First-principles data

1. B<sub>3</sub>S<sub>3</sub>Cl<sub>3</sub> in P6<sub>3</sub>/m, no. 176: optB86b-vdW cell volume per atom 24.4 Å³/atom
2. Sr<sub>2</sub>Sc<sub>2</sub>GeO<sub>3</sub> in P4/nmm, no. 129: r²SCAN cell volume per atom 18.1 Å³/atom
3. Ba<sub>2</sub>InAlO<sub>5</sub> in P6<sub>3</sub>/mmc, no. 194: HSE06 cell volume per atom 16.3 Å³/atom [measured: volume = 15.78 Å³/atom (diffraction)]
4. CdSc4Hf(AsO4)6 in Cm: r²SCAN cell volume per atom 11.8 Å³/atom
5. ZrNi<sub>3</sub>Ga<sub>2</sub> in P6<sub>3</sub>/mmc, no. 194: r²SCAN cell volume per atom 13.6 Å³/atom
6. Cu<sub>2</sub>InTe<sub>2</sub> in I4/mmm, no. 139: r2SCAN+rVV10 cell volume per atom 23.4 Å³/atom
7. Li<sub>2</sub>PaCl<sub>6</sub> in P-31c, no. 163: r2SCAN+rVV10 cell volume per atom 23.7 Å³/atom
8. Sc<sub>3</sub>AsS<sub>3</sub> in I4<sub>1</sub>32, no. 214: r2SCAN+rVV10 cell volume per atom 21.1 Å³/atom
9. LiTlSe<sub>2</sub> in I-42d, no. 122: r²SCAN cell volume per atom 27.4 Å³/atom
10. Nb5Ga2Al15 in Cmmm: r²SCAN cell volume per atom 15.8 Å³/atom
11. SrCaZn<sub>3</sub>Se<sub>5</sub> in P2<sub>1</sub>3, no. 198: r2SCAN+rVV10 cell volume per atom 25.4 Å³/atom
12. LiZnGaS3 in Cm: r2SCAN+rVV10 cell volume per atom 19.5 Å³/atom